rhombohedral magnesium germanium nitride in R3̄m, +1.5% equibiaxial strain in (0001)
functional: PW91
E_strain: 6.657 meV atom⁻¹
average in-plane normal stress (+ tensile, − compressive): 7.292 GPa

cubic Ga₃Ta in Pm3̄m
functional: GGA-PBEsol
remark: without LO-TO splitting
maximum zone-center phonon frequency (no LO-TO splitting): 205 1/cm

tetragonal AgTi₂ in I4/mmm, +1.5% equibiaxial strain in (001)
functional: PET-OMAD-S (machine-learned potential)
E_strain: 1.421 meV atom⁻¹
average in-plane normal stress (+ tensile, − compressive): 0.801 GPa

2H-SiC in P63mc, +1.6% biaxial strain in the (0001) plane
functional: PET-OMat-S (machine-learned potential)
atomic volume: 10.8 Å³ per atom
expt.: unstrained SiC (P63mc): volume 10.34 Å³/atom (diffraction)

antiperovskite La3InN in Pm-3m
functional: LDA+SOC
near-Fermi-level density of states (DOS, window half-width ≈ 0.2 eV): 0.509 states/eV per atom

orthorhombic ordered Hf₀.₂₅Ti₀.₇₅N in Cmmm
functional: GGA-PBEsol
electron-phonon coupling strength λ: 0.723
mean free path le of conduction electrons at 300 K: 3.875 nm

cubic titanium orthosilicate in F4̄3m
functional: rigid-ion Morse (force field)
Voigt–Reuss–Hill shear modulus: 34.39 GPa
VRH Young's modulus: 93.32 GPa
Voigt-Reuss-Hill Poisson ratio ν_VRH: 0.357
aggregate compressional wave velocity VP: 8.935 km/s
polycrystalline transverse sound velocity: 4.216 km/s
Debye temperature ΘD from the average sound velocity: 520.2 K

B3 beryllium selenide, uniaxial [111] strain of +1.5%
functional: GGA-PBEsol
minimum optical phonon frequency ω_min at the Γ point (imaginary modes negative): 493.7 1/cm
lattice thermal conductivity (κxx + κyy + κzz)/3 at 300 K: 102.8 W/mK
basal-plane (⊥ c) lattice thermal conductivity at T = 300 K: 103.5 W/mK
lattice thermal conductivity κL along c at 300 K: 101.2 W/mK
orientation-averaged phonon thermal conductivity at 300 K for isotopically pure material: 246.6 W/mK

TiP-type zirconium monoarsenide, +2% biaxial strain in (0001), no Poisson relaxation
functional: r²SCAN
near-Fermi-level density of states (DOS, window half-width ≈ 0.2 eV): 0.351 states/eV per atom
E_strain: 13.38 meV atom⁻¹
average in-plane normal stress (+ tensile, − compressive): 4.980 GPa

trigonal C₂HfTa in P3̄m1
functional: GGA-PBEsol
ΔEf: -0.41 eV/atom

B2NP in P3m1
functional: GGA-PBEsol
atomic volume: 8.7 Å³ per atom

zinc-blende CdTe in F-43m, -1% biaxial strain in the (001) plane
functional: GGA-PBEsol
D_calc: 5.865 g/cm³
mean NN distance: 2.805 Å
shortest bond length from Te to its first coordination sphere: 2.805 Å
longest Te–X distance (X = first-shell neighbor): 2.805 Å
strain along the (001) plane normal: 1.344 %
expt.: unstrained CdTe (cubic, F-43m): density 5.87 g/cm³ (300 K)

tetragonal palladium sulfide in P4₂/mmc
functional: r²SCAN
D_calc: 6.103 g/cm³
mean NN distance: 2.330 Å
lattice parameter a: 3.497 Å
c: 6.163 Å
average distance from the Pd site to its 4 nearest neighbors: 2.330 Å
expt.: PdS (P42/m): density 6.6 g/cm³ (298 K)

rhombohedral ordered Mg₀.₅Cd₀.₅Se in R3̄m
functional: GGA-PBEsol
elastic stiffness coefficient c33: 113.9 GPa
elastic stiffness coefficient c44: 36.34 GPa
Voigt-Reuss-Hill Poisson ratio ν_VRH: 0.273
aggregate compressional wave velocity VP: 4.518 km/s
polycrystalline transverse sound velocity: 2.524 km/s
Debye temperature ΘD from the average sound velocity: 301.4 K

tetragonal lead titanate, +1% equibiaxial strain in (001)
functional: GGA-PBEsol
bulk modulus: 87 GPa
expt.: unstrained PbTiO3 (tetragonal perovskite, P4mm): bulk modulus 88 GPa (single crystal, Brillouin light scattering)

ε-iron monosilicide in P2₁3
functional: PET-OMAD-S (machine-learned potential)
remark: without LO-TO splitting
maximum zone-center phonon frequency (no LO-TO splitting): 467 1/cm
expt.: highest zone-centre phonon 454 cm⁻¹ (cubic B20, single crystal, 4 K, far-infrared reflectivity)

zinc-blende CuCl in F-43m
functional: GGA-PBEsol
bulk modulus: 62 GPa
expt.: bulk modulus 39.3 GPa (sphalerite)

Mo3Rh in P-6m2
functional: PET-OMat-S (machine-learned potential)
minimum optical phonon frequency ω_min at the Γ point (imaginary modes negative): -67.10 1/cm

Ag2CuIn in I-4m2
functional: PET-MAD-S 1.6 (machine-learned potential)
Voigt–Reuss–Hill shear modulus: 17.75 GPa
VRH Young's modulus: 49.97 GPa
elastic stiffness coefficient c11: 95.46 GPa
elastic stiffness coefficient c12: 84.31 GPa
elastic stiffness coefficient c13: 88.28 GPa
elastic stiffness coefficient c33: 104.6 GPa

tetragonal iridium oxide in P4₂/mnm, +2.4% equibiaxial strain in (001)
functional: GGA-PBEsol
ρph(300 K) in the ab plane: 8.141 uOhm cm
phonon-limited electrical resistivity ρc at 300 K: 14.22 uOhm cm
electron-phonon coupling strength λ: 0.168
mean free path le of conduction electrons at 300 K: 13.92 nm
expt.: unstrained IrO2 (rutile, P42/mnm): resistivity 28 μΩ cm (single crystal, in the basal plane, 300 K, resistivity), resistivity 49 μΩ cm (single crystal, along c, 300 K, resistivity)

antifluorite Mg2Ge in Fm-3m, at 1.5 GPa
functional: GGA-PBEsol
atomic volume: 20.9 Å³ per atom

alpha-quartz silica, +1% equibiaxial strain in (0001)
functional: PET-OMat-S (machine-learned potential)
E_strain: 0.741 meV atom⁻¹
average in-plane normal stress (+ tensile, − compressive): 0.887 GPa

Nb2W2C3 in I4/mmm
functional: GGA-PBEsol
calculated band gap Eg: 0.00 eV

tetragonal MoNV in I4₁md
functional: GGA-PBEsol
ρ0λ along c: 12.79 10⁻¹⁶ Ω m²